According to HSE, RbCdInI4Br2 (space group C2, #5) (-1.5% biaxial strain in the (001) plane) has a lattice constant a of 7.213 Å, a lattice constant b of 12.98 Å, a lattice constant c of 8.254 Å, a density of 4.225 g/cm³, a mean distance to the nearest neighbour of 2.891 Å and a shortest distance from I to its first shell of neighbours of 2.908 Å.
According to GGA-PBEsol, Tl2LiMnH6 (space group P-3m1, #164) (remark: doubtful) has a lattice constant a of 5.173 Å, a lattice constant c of 5.001 Å and a shortest distance from Tl to its first shell of neighbours of 2.605 Å.
According to r²SCAN, CsYbF3 (space group Pm-3m, #221) has a lattice constant a of 4.426 Å, a density of 6.950 g/cm³ and a mean distance to the nearest neighbour of 2.396 Å. When it is measured, a = 4.613 Å (powder).
At the r²SCAN level, Ni3Pd2Cu (space group P-3m1) (at 3 GPa) shows a lattice constant a of 2.623 Å, a lattice constant c of 12.42 Å, a density of 10.15 g/cm³, a mean distance to the nearest neighbour of 2.544 Å and a mean distance from the Ni site to its 12 nearest neighbours of 2.594 Å.
According to GGA-PBEsol, MnPd (space group P4/mmm, #123) (+2% biaxial strain in the (001) plane) (remark: not the ground state) has a lattice constant a of 2.968 Å, a density of 9.268 g/cm³, a mean distance to the nearest neighbour of 2.664 Å, a shortest distance from Pd to its first shell of neighbours of 2.664 Å, a longest distance from Pd to its first shell of neighbours of 2.968 Å and a strain normal to the (001) plane of -3.472 %. In experiments on unstrained MnPd (P4/mmm), a = 2.877, c = 3.585 Å (diffraction).
According to HSE06+D3, PbH4 (space group I-43m, #217) (remark: doubtful: two programs disagree under rev-vdW-DF2) has a lattice constant a of 5.741 Å.
According to r²SCAN+rVV10, Mo3S5Se (space group R3, #146) has a lattice constant a of 5.716 Å, a lattice constant c of 18.18 Å, a density of 5.104 g/cm³ and a mean distance to the nearest neighbour of 2.357 Å.
According to r²SCAN, HfTi2VO8 (space group C222, #21) (+1.6% biaxial strain in the (100) plane) has a lattice constant a of 5.326 Å, a lattice constant b of 9.855 Å, a lattice constant c of 5.514 Å, a density of 5.200 g/cm³, a mean distance to the nearest neighbour of 1.950 Å and a shortest distance from V to its first shell of neighbours of 1.918 Å.
According to r²SCAN, In3Al2P2N2As (space group Pm, #6) (+3% uniaxial strain along [001]) has a lattice constant a of 6.566 Å, a lattice constant b of 3.776 Å, a lattice constant c of 16.13 Å, a density of 4.731 g/cm³, a mean distance to the nearest neighbour of 2.205 Å and a shortest distance from Al to its first shell of neighbours of 1.902 Å.
At the r²SCAN+D3(BJ) level, C4H6I2N2Zn (space group Cmcm) (at 8 GPa) shows a lattice constant a of 7.739 Å, a lattice constant b of 9.644 Å, a lattice constant c of 9.793 Å, a density of 3.647 g/cm³, a mean distance to the nearest neighbour of 1.341 Å and a shortest distance from I to its first shell of neighbours of 2.463 Å. In the lab, C4H6I2N2Zn (Cmcm) shows a = 8.705, b = 11.391, c = 10.512 Å (220 K, diffraction, on the paper's own axes).
At the r²SCAN level, LaLuP2 (space group R-3m) (P2/m order with 50% unlike pairs) shows a lattice constant a of 4.099 Å, a lattice constant c of 20.09 Å, a density of 6.400 g/cm³ and a mean distance to the nearest neighbour of 2.863 Å.
According to r²SCAN, C40 titanium disilicide (space group P6_222, #180) has a lattice constant a of 4.705 Å, a lattice constant c of 6.562 Å, a density of 4.119 g/cm³, a mean distance to the nearest neighbour of 2.564 Å, a shortest distance from Ti to its first shell of neighbours of 2.586 Å and a longest distance from Ti to its first shell of neighbours of 2.758 Å. When TiSi2 (Fddd) is measured, the density is 4.13 g/cm³ (pycnometry). When TiSi2 (P6422) is measured, a = 4.71, c = 6.53 Å (film, convergent-beam electron diffraction with pattern matching).
According to r²SCAN+D3(BJ), C5H13N3O3 (space group P-1, #2) (-2% biaxial strain in the (001) plane) has a lattice constant a of 6.287 Å, a lattice constant b of 6.543 Å, a lattice constant c of 10.51 Å, a density of 1.332 g/cm³, a mean distance to the nearest neighbour of 1.108 Å and a shortest distance from C to its first shell of neighbours of 1.087 Å. In the lab, C5H13N3O3 (P-1) shows a = 6.439, b = 6.765, c = 10.527 Å (single crystal, 120 K, single-crystal X-ray diffraction, on the paper's own axes).
At the rev-vdW-DF2 level, Ti3VS3Se5 (space group P3m1, #156) (+1.5% uniaxial strain along [1-100]) shows a lattice constant a of 3.418 Å, a lattice constant c of 24.44 Å, a density of 4.650 g/cm³, a mean distance to the nearest neighbour of 2.498 Å, a shortest distance from V to its first shell of neighbours of 2.415 Å and a longest distance from V to its first shell of neighbours of 2.434 Å.
According to r²SCAN, ordered Hf0.25Ti0.75O2 (space group Cm, #8) (+2% biaxial strain in the (100) plane) has a lattice constant a of 10.33 Å, a lattice constant b of 3.922 Å, a lattice constant c of 7.809 Å, a density of 5.090 g/cm³, a mean distance to the nearest neighbour of 1.939 Å and a shortest distance from Hf to its first shell of neighbours of 2.017 Å.
According to GGA-PBEsol, CmO2 (space group Fm-3m, #225) (-1% biaxial strain in the (111) plane) has a lattice constant a of 5.340 Å, a density of 12.18 g/cm³, a mean distance to the nearest neighbour of 2.302 Å, a shortest distance from Cm to its first shell of neighbours of 2.302 Å, a longest distance from Cm to its first shell of neighbours of 2.341 Å and a strain normal to the (111) plane of 1.278 %.
According to rev-vdW-DF2, TaVSSe3 (space group P3m1, #156) has a lattice constant a of 3.374 Å, a lattice constant c of 12.21 Å, a density of 6.906 g/cm³ and a mean distance to the nearest neighbour of 2.503 Å.
According to r²SCAN, PbCd4S3Te2 (space group I4/mmm) has a lattice constant a of 4.147 Å, a lattice constant c of 29.04 Å, a density of 6.706 g/cm³ and a mean distance to the nearest neighbour of 2.756 Å.
According to rev-vdW-DF2, 1T-vanadium ditelluride (-3% biaxial strain in the (0001) plane) has a lattice constant a of 3.508 Å, a lattice constant c of 6.890 Å, a density of 6.922 g/cm³, a mean distance to the nearest neighbour of 2.679 Å, a shortest distance from Te to its first shell of neighbours of 2.679 Å and a longest distance from Te to its first shell of neighbours of 2.679 Å. When unstrained VTe2 (CdI2 type, P-3m1) is measured, a = 3.689, c = 6.405 Å.
At the r²SCAN level, VZrCN (space group R3m, #160) (-0.5% uniaxial strain along [0001]) shows a lattice constant a of 3.123 Å, a lattice constant c of 15.09 Å, a density of 6.572 g/cm³, a mean distance to the nearest neighbour of 2.161 Å, a shortest distance from V to its first shell of neighbours of 2.106 Å and a longest distance from V to its first shell of neighbours of 2.171 Å.
According to r²SCAN, CaSc2O4 (space group Pnma) (at 20 GPa) has a lattice constant a of 8.960 Å, a lattice constant b of 3.077 Å, a lattice constant c of 10.78 Å, a density of 4.336 g/cm³, a mean distance to the nearest neighbour of 2.080 Å and a shortest distance from O to its first shell of neighbours of 2.006 Å. Measurements on CaSc2O4 (Pnma) find a = 9.65, b = 3.16, c = 11.2 Å (diffraction, on the paper's own axes). Measurements on CaSc2O4 (Pnma) at ambient pressure find a density of 3.89 g/cm³.
According to r²SCAN, IrAl8 (space group I4/mmm, #139) (at 20 GPa) has a lattice constant a of 8.005 Å, a lattice constant c of 3.762 Å, a density of 5.621 g/cm³, a mean distance to the nearest neighbour of 2.622 Å, a shortest distance from Al to its first shell of neighbours of 2.608 Å and a longest distance from Al to its first shell of neighbours of 2.739 Å.
At the rVV10 level, CdAsI (space group P2_1/m, #11) (-3% biaxial strain in the (001) plane) shows a lattice constant a of 4.390 Å, a lattice constant b of 4.034 Å, a lattice constant c of 11.68 Å, a density of 5.138 g/cm³, a mean distance to the nearest neighbour of 2.679 Å and a shortest distance from Cd to its first shell of neighbours of 2.680 Å.
At the r²SCAN level, Fr2CuCl5 (space group P4/mmm) (-0.75% biaxial strain in the (001) plane) shows a lattice constant a of 7.246 Å, a lattice constant c of 5.177 Å, a density of 4.196 g/cm³, a mean distance to the nearest neighbour of 2.656 Å, a shortest distance from Cl to its first shell of neighbours of 2.283 Å and a longest distance from Cl to its first shell of neighbours of 2.589 Å.
According to HSE, LaAuS2 (space group Pnnm, #58) has a lattice constant a of 6.325 Å, a lattice constant b of 7.328 Å, a lattice constant c of 4.444 Å, a density of 6.449 g/cm³ and a mean distance to the nearest neighbour of 2.464 Å.
According to r²SCAN+D3(BJ), C18H10Cl2O2S2 (space group P-1) (at 3 GPa) has a lattice constant a of 3.566 Å, a lattice constant b of 8.412 Å, a lattice constant c of 10.92 Å, a density of 2.006 g/cm³, a mean distance to the nearest neighbour of 1.263 Å and a shortest distance from C to its first shell of neighbours of 1.076 Å. As measured, C18H10Cl2O2S2 (P-1) has a = 3.861, b = 8.825, c = 11.232 Å (single crystal, 130 K, single-crystal X-ray diffraction, on the paper's own axes).
According to r²SCAN, Ag2GeSTe2 (space group Cmc2_1, #36) (-0.8% uniaxial strain along [100]) has a lattice constant a of 13.09 Å, a lattice constant b of 7.420 Å, a lattice constant c of 6.880 Å, a density of 5.722 g/cm³, a mean distance to the nearest neighbour of 2.470 Å and a shortest distance from Ag to its first shell of neighbours of 2.545 Å.
At the GGA-PBEsol level, bismuth phosphide (space group C2/m, #12) (at 0.5 GPa) shows a lattice constant a of 11.23 Å, a lattice constant b of 3.221 Å, a lattice constant c of 6.393 Å, a density of 7.325 g/cm³, a mean distance to the nearest neighbour of 2.447 Å and a shortest distance from Bi to another atom of 2.690 Å.
At the GGA-PBEsol level, ScF3 (space group Pm-3m) shows a lattice constant a of 4.026 Å, a density of 2.593 g/cm³, a mean distance to the nearest neighbour of 2.013 Å, a shortest distance from Sc to its first shell of neighbours of 2.013 Å and a longest distance from Sc to its first shell of neighbours of 2.013 Å. Experimentally, it has a = 4.014 Å (295 K, powder X-ray diffraction) and a density of 2.5 g/cm³.
According to HSE, MgLa2GeO6 (space group R-3, #148) (-3% biaxial strain in the (0001) plane) has a lattice constant a of 5.349 Å, a lattice constant c of 13.54 Å, a density of 6.990 g/cm³, a mean distance to the nearest neighbour of 1.986 Å, a shortest distance from La to its first shell of neighbours of 2.401 Å and a longest distance from La to its first shell of neighbours of 2.401 Å.
At the HSE06+D3 level, Al6Te2Se3S (space group P3m1, #156) (-2% biaxial strain in the (0001) plane) shows a lattice constant a of 3.741 Å, a lattice constant c of 25.71 Å, a density of 3.656 g/cm³, a mean distance to the nearest neighbour of 2.473 Å, a shortest distance from Te to its first shell of neighbours of 2.584 Å and a longest distance from Te to its first shell of neighbours of 2.584 Å.
At the r²SCAN level, ordered Ta0.5Nb0.5C (space group P2/m, #10) (P4/mmm order) shows a lattice constant a of 5.484 Å, a lattice constant b of 3.161 Å, a lattice constant c of 7.748 Å, a density of 11.05 g/cm³ and a mean distance to the nearest neighbour of 2.236 Å.